[HSE03] TiMo2Sn intermetallic (Ama2): calculated band-gap energy = 0.00 eV
[RS-DDH] Ba3CaSe4 (P4/mmm): calculated band-gap energy = 3.17 eV
[HSE06] cadmium indium sulfide (CdIn2S4) (I-42m): calculated band-gap energy = 2.40 eV; vs measured: CdIn2S4 (thiospinel, Fd-3m): band gap = 2.3 eV (powder, UV-vis/NIR diffuse reflectance)
[HSE06] CuPdIn (C2/m), on the lattice of PtPdIn: calculated band-gap energy = 0.00 eV